Q: What does HSE06 hybrid DFT give for awaruite (Ni₃Fe) (+2.4% biaxial strain in the (001) plane, other dimensions held) (remark: without LO-TO splitting)?
A: The highest-frequency Γ mode without LO–TO splitting is 280 1/cm.

Task: estimate the r2SCAN+D3(BJ) result for GaBr in C2/m (remark: without LO-TO splitting).
Answer: highest-frequency Γ mode without LO–TO splitting 333 1/cm

Q: What does r2SCAN meta-GGA give for hafnium disulfide in Pca2₁ (remark: without LO-TO splitting)?
A: The highest-frequency Γ mode without LO–TO splitting is 385 1/cm.
Measurements on HfS2 (1T, P-3m1) find a highest zone-centre phonon of 340.2 cm⁻¹ (300 K, Raman scattering).

Q: What does r2SCAN meta-GGA give for Hf₂PdSi₂ in Immm (remark: without LO-TO splitting)?
A: The highest-frequency Γ mode without LO–TO splitting is 461 1/cm.

Task: estimate the DFT (PBEsol) result for Pb2CdSnTe4 in P4mm (remark: without LO-TO splitting).
Answer: highest-frequency Γ mode without LO–TO splitting 118 1/cm

Task: estimate the MACE-MPA-0 (machine-learned potential) result for YScGe2O7 in C2 (-1.6% biaxial strain in the (001) plane) (remark: without LO-TO splitting).
Answer: highest-frequency Γ mode without LO–TO splitting 846 1/cm

Task: estimate the r2SCAN meta-GGA result for MnHfF₆ in R3̄ (on the lattice of MnTiF6) (remark: without LO-TO splitting).
Answer: highest-frequency Γ mode without LO–TO splitting 633 1/cm

Q: What does DFT (PBEsol) give for NbRh₂Al₃ in P4/mmm (-2% biaxial strain in the (001) plane) (remark: without LO-TO splitting)?
A: The highest-frequency Γ mode without LO–TO splitting is 396 1/cm.